{"formula": "ordered Mg0.5Zn0.5O", "sg": "P3m1", "case": "-1% biaxial strain in the (0001) plane", "xc": "DFT (PBEsol)", "volume [Å³/atom]": 12}
{"formula": "Ti2WAl5", "sg": "P4/mmm", "xc": "DFT (r2SCAN)", "volume [Å³/atom]": 16}
{"formula": "cubic boron monophosphide", "case": "at 20 GPa", "xc": "DFT (r2SCAN)", "volume [Å³/atom]": 11, "measured": "BP (F-43m) at ambient pressure: volume = 11.68 Å³/atom (diffraction)"}
{"formula": "carbon", "sg": "R-3m", "case": "at 4 GPa", "xc": "DFT-LDA", "volume [Å³/atom]": 8, "measured": "C (Fd-3m) at ambient pressure: volume = 5.67 Å³/atom (283 K, diffraction)"}
{"formula": "Sn2CuNi", "sg": "P-3m1", "xc": "DFT (PBE)", "volume [Å³/atom]": 18}
{"formula": "molybdenum", "sg": "Im-3m", "case": "at 7.5 GPa", "xc": "DFT (PBEsol)", "volume [Å³/atom]": 15, "measured": "Mo (Im-3m) at ambient pressure: volume = 15.59 Å³/atom (diffraction)"}
{"formula": "ordered Ta0.5Nb0.5C", "sg": "P-3m1", "xc": "DFT-LDA", "volume [Å³/atom]": 11}
{"formula": "ordered Sc0.5Al0.5N", "sg": "P-4m2", "case": "-1.6% biaxial strain in the (001) plane", "xc": "DFT (PBE)", "volume [Å³/atom]": 12}
{"formula": "B2 cobalt monoaluminide", "sg": "Pm-3m", "xc": "DFT (r2SCAN)", "volume [Å³/atom]": 11}
{"formula": "HfRh3", "sg": "Pm-3m", "xc": "DFT (PBE)", "volume [Å³/atom]": 15, "measured": "volume = 14.96 Å³/atom (diffraction)"}
{"formula": "TiSiRu2", "sg": "P4/mmm", "xc": "PET-OMAD-S (machine-learned potential)", "volume [Å³/atom]": 13}
{"formula": "ordered Cs0.5Na0.5I", "sg": "P4/mmm", "xc": "DFT-LDA", "volume [Å³/atom]": 44}
{"formula": "tin triphosphide", "sg": "R-3m", "xc": "PET-OMAD-S (machine-learned potential)", "volume [Å³/atom]": 20, "measured": "volume = 20.65 Å³/atom (diffraction)"}
{"formula": "TiZrC", "sg": "R3m", "xc": "DFT (r2SCAN)", "volume [Å³/atom]": 15}
{"formula": "WTiN", "sg": "P3m1", "xc": "PET-MAD-S 1.6 (machine-learned potential)", "volume [Å³/atom]": 12}
{"formula": "greenockite (cadmium monosulfide)", "case": "+0.5% biaxial strain in the (0001) plane", "xc": "PBE+D3(BJ)", "volume [Å³/atom]": 25, "measured": "unstrained CdS (P63mc): volume = 25.12 Å³/atom (diffraction)"}
{"formula": "Mo3Nb2", "sg": "R-3m", "xc": "BLYP", "volume [Å³/atom]": 17}
{"formula": "marcasite-type FeSe2", "sg": "Pnnm", "case": "-2.4% biaxial strain in the (100) plane", "xc": "DFT (PBEsol)", "volume [Å³/atom]": 15, "measured": "unstrained FeSe2 (Pnnm): volume = 16.51 Å³/atom (148 K, diffraction)"}
{"formula": "hexagonal close-packed lutecium", "xc": "PET-OMat-S (machine-learned potential)", "volume [Å³/atom]": 30, "measured": "volume = 29.69 Å³/atom (diffraction)"}
{"formula": "L12 ScAl3", "sg": "Pm-3m", "xc": "DFT (r2SCAN)", "volume [Å³/atom]": 17}
{"formula": "zincblende aluminium arsenide", "sg": "F-43m", "case": "at 4 GPa", "xc": "DFT (PBEsol)", "volume [Å³/atom]": 22, "measured": "AlAs (F-43m) at ambient pressure: volume = 22.67 Å³/atom (diffraction)"}
{"formula": "ScNi2Si2", "sg": "I4/mmm", "xc": "DFT (PBEsol)", "volume [Å³/atom]": 14}
{"formula": "A15 OsNb3", "xc": "DFT (r2SCAN)", "volume [Å³/atom]": 17, "measured": "volume = 16.93 Å³/atom (diffraction)"}
{"formula": "AlIn2As3", "sg": "I-4m2", "xc": "DFT-LDA", "volume [Å³/atom]": 26}
{"formula": "2H-carborundum", "sg": "P6_3mc", "xc": "DFT (PBE)", "volume [Å³/atom]": 10, "measured": "volume = 10.34 Å³/atom (diffraction)"}
{"formula": "CuAl2", "sg": "P-3m1", "xc": "DFT (r2SCAN)", "volume [Å³/atom]": 14, "measured": "CuAl2 (I4/mcm): volume = 14.96 Å³/atom (diffraction)"}
{"formula": "rocksalt strontium monoselenide", "sg": "Fm-3m", "xc": "DFT (PBE)", "volume [Å³/atom]": 31, "measured": "volume = 30.23 Å³/atom (diffraction)"}
{"formula": "elemental silicon-I", "xc": "WC", "volume [Å³/atom]": 20, "measured": "volume = 20.02 Å³/atom (298 K, diffraction)"}
{"formula": "Mo2Zr2CN", "sg": "I-4m2", "xc": "DFT (PBEsol)", "volume [Å³/atom]": 14}
{"formula": "Ga3Ni2", "sg": "P-3m1", "case": "+1% biaxial strain in the (0001) plane", "xc": "DFT (r2SCAN)", "volume [Å³/atom]": 14, "measured": "unstrained Ga3Ni2 (P-3m1): volume = 13.89 Å³/atom (diffraction)"}
{"formula": "rhombohedral sodium azide", "case": "+3% uniaxial strain along [0001]", "xc": "DFT (PBEsol)", "volume [Å³/atom]": 15}
{"formula": "Hf2CN", "sg": "R-3m", "xc": "MACE-MPA-0 (machine-learned potential)", "volume [Å³/atom]": 12}